DFT results

We ran GGA-PBEsol on Ir₂Ni₆TaSi₃ (Pm) and found that its density of states within about 0.4 eV of the Fermi level is 0.504 states/eV per atom. When WMoTe₄ (P2₁/m) (+4.5% shear, axes [100] and [010]) is calculated with DFT-LDA, the density of states within about 0.4 eV of the Fermi level is 0.340 states/eV per atom. When CuO (P63/mmc) (at 2.5 GPa) is calculated with GGA-PBEsol (remark: doubtful), the density of states within about 0.4 eV of the Fermi level is 0.902 states/eV per atom. When MoNbTi2O8 (C2/m) (-3% biaxial strain in the (010) plane, other dimensions held) is calculated with GGA-PBE, the density of states within about 0.4 eV of the Fermi level is 0.409 states/eV per atom, the spin polarisation near the Fermi level is 18.74 % and the largest spin moment on one atom is 1.102 μB. We ran GGA-PBE on ZrTa₅C₆ (P3̄m1) and found that its density of states within about 0.4 eV of the Fermi level is 0.304 states/eV per atom. We ran PBE+D3(BJ) on elemental antimony (Pm3̄m) (Pm-3m starting model) (remark: doubtful) and found that its density of states within about 0.4 eV of the Fermi level is 0.478 states/eV per atom and its energy relative to the R-3m structure is -0.02 meV/atom. We ran GGA-PBEsol on TiNb2TaO8 (Pm) (+1.6% biaxial strain in the (010) plane) and found that its density of states within about 0.4 eV of the Fermi level is 0.468 states/eV per atom, its energy relative to the unstrained cell is 6.180 meV/atom and its mean in-plane stress, positive in tension is 5.733 GPa. When TaSiC₂ (P3m1) (biaxially strained by +1% in the (0001) plane, cell otherwise fixed) is calculated with GGA-PBE, the density of states within about 0.4 eV of the Fermi level is 0.336 states/eV per atom, the energy relative to the unstrained cell is 3.462 meV/atom and the mean in-plane stress, positive in tension is 4.510 GPa. We ran revPBE on nickel(II) chromite (Imma) and found that its density of states within about 0.4 eV of the Fermi level is 0.800 states/eV per atom, its spin polarisation near the Fermi level is -2.80 % and its largest spin moment on one atom is 2.246 μB. In experiments on NiCr2O4 (Fddd), the ordered moment is 1.83 μB (for Ni, 2 K, neutron powder diffraction). We ran GGA-PBEsol on Nb₈As₃P₅ (Cm) (ε_biax = +3% in the (001) plane) (remark: doubtful: the average over energy may be far from the value at the Fermi level itself, and can even change the other way) and found that its density of states within about 0.4 eV of the Fermi level is 0.295 states/eV per atom. We ran GGA-PBE on Nb₂TiVO₈ (Pmmm) (remark: doubtful: the cells may be in different spin or electronic states, so their differences needn't come from the stated change) and found that its density of states within about 0.4 eV of the Fermi level is 0.498 states/eV per atom. When MnFePtNi₉ (P4mm) (ε_biax = -1% in the (110) plane) is calculated with GGA-PBE, the density of states within about 0.4 eV of the Fermi level is 1.127 states/eV per atom, the spin polarisation near the Fermi level is -40.06 %, the largest spin moment on one atom is 3.341 μB, the energy relative to the unstrained cell is 2.824 meV/atom and the mean in-plane stress, positive in tension is -3.886 GPa. When Mn5CdTe (P4/mmm) is calculated with GGA-PBEsol, the density of states within about 0.4 eV of the Fermi level is 0.885 states/eV per atom and the largest spin moment on one atom is 3.120 μB. We ran LDA (VWN) on Ta3VC4 (C2/m) (C2/m order) and found that its density of states within about 0.4 eV of the Fermi level is 0.400 states/eV per atom. We ran r²SCAN on Nb₂WCN₂ (Ima2) and found that its density of states within about 0.4 eV of the Fermi level is 0.108 states/eV per atom. When La₂CoNi₇Zn₂ (P6̄m2) (ε_biax = +3% in the (0001) plane) is calculated with GGA-PBEsol, the density of states within about 0.4 eV of the Fermi level is 0.918 states/eV per atom, the spin polarisation near the Fermi level is -31.85 %, the largest spin moment on one atom is 1.202 μB, the energy relative to the unstrained cell is 16.93 meV/atom and the mean in-plane stress, positive in tension is 6.024 GPa. We ran DFT-LDA on Zr₆CN₅ (C2/m) (ε_biax = +1% in the (010) plane) and found that its density of states within about 0.4 eV of the Fermi level is 0.301 states/eV per atom. We ran GGA-PBEsol on NiPt (R3̄m) (ferromagnetic configuration) and found that its density of states within about 0.4 eV of the Fermi level is 1.431 states/eV per atom, its spin polarisation near the Fermi level is -48.01 % and its largest spin moment on one atom is 0.761 μB. Experimentally, Ni0.5Pt0.5 (alloy, Fm-3m) has an ordered moment of 0.28 μB (for Ni, magnetic diffuse neutron scattering). We ran GGA-PBE on Pt₈GeSi₇ (Pm) (+3% shear, axes [100] and [001]) and found that its density of states within about 0.4 eV of the Fermi level is 0.255 states/eV per atom. When CuCr₂S₂Te₂ (Cm) is calculated with GGA-PBEsol, the density of states within about 0.4 eV of the Fermi level is 0.336 states/eV per atom, the spin polarisation near the Fermi level is 40.36 % and the largest spin moment on one atom is 2.843 μB. We ran r²SCAN on Ru₃PtNi₈ (C2/m) (fixed Fe₃PtNi₈ cell) and found that its density of states within about 0.4 eV of the Fermi level is 1.551 states/eV per atom. When PdCu₇In₄ (P3̄m1) is calculated with r²SCAN, the density of states within about 0.4 eV of the Fermi level is 0.218 states/eV per atom. We ran rSCAN on vanadium(IV) oxide (P4₂nm) (remark: not the ground state) and found that its density of states within about 0.4 eV of the Fermi level is 0.548 states/eV per atom and its largest spin moment on one atom is 0.987 μB. When Ta₅W₅N₁₂ (P321) (+4.5% shear, axes [112̄0] and [11̄00]) is calculated with GGA-PBEsol, the density of states within about 0.4 eV of the Fermi level is 0.324 states/eV per atom, the energy relative to the unstrained cell is 7.032 meV/atom and the shear stress is 5.761 GPa.